DFT results

Calculations on InCuGa2O4 (P-6m2) with DFT (r2SCAN) yield an atomic volume of 11.8 Å³ per atom. Calculations on CaBi2O6 (P-31m) with LAK yield an atomic volume of 14.9 Å³ per atom. Calculations on tetragonal Pb3U (P4/mmm) with hybrid DFT (HSE06) yield an atomic volume of 29.0 Å³ per atom. As measured, Pb3U (Pm-3m) has a volume of 27.36 Å³/atom (diffraction). Calculations on trigonal Al3Pt2 (P-3m1) (+2.4% uniaxial strain along [0001]) with DFT (PBEsol) yield an atomic volume of 16.0 Å³ per atom. With PET-OMat-S (machine-learned potential), we obtain for tetragonal Ni5Pt2Fe7 (P4/mmm) an atomic volume of 12.1 Å³ per atom. With DFT (PBEsol), we obtain for orthorhombic-I HfO2 (Pbca) (+2% uniaxial strain along [100]) an atomic volume of 10.9 Å³ per atom. Measurements on unstrained HfO2 (Pbca) find a volume of 11.04 Å³/atom (diffraction). With MACE-MPA-0 (machine-learned potential), we obtain for monoclinic Sn4NiPd2 (C2/m) an atomic volume of 20.8 Å³ per atom. Calculations on NiAs-type TiTe (at 3 GPa) with PET-OMAD-S (machine-learned potential) yield an atomic volume of 19.9 Å³ per atom. In the lab, TiTe (P63/mmc) at ambient pressure shows a volume of 20.34 Å³/atom (diffraction). Calculations on tetragonal CdPt8 (I4/mmm) with PET-MAD-S 1.6 (machine-learned potential) yield an atomic volume of 15.7 Å³ per atom. With hybrid DFT (HSE06), we obtain for orthorhombic Al2Pb2O5 (Immm) an atomic volume of 20.8 Å³ per atom. With SevenNet-l3i5+D3(BJ) (machine-learned potential), we obtain for Ca2GeO4 (I4/mmm) (at 16 GPa) an atomic volume of 10.8 Å³ per atom. When Ca2GeO4 (Pnma) at ambient pressure is measured, the volume is 14.46 Å³/atom (295 K, diffraction). With DFT (PBEsol), we obtain for monoclinic Zn2Cd2MgO5 (Cm) an atomic volume of 13.4 Å³ per atom.